Benchmark for SrZn13 (Fm-3c)

Volume: calculated: r2SCAN 15.8 Å³/atom; MACE-MPA-0 (machine-learned potential) 16.57 Å³/atom; PBEsol 15.49 Å³/atom | lab: 16.37 Å³/atom (diffraction)
Lattice constant a: calculated: PBEsol 12.02 Å | lab: 12.22 Å (NaZn13 type (D2_3))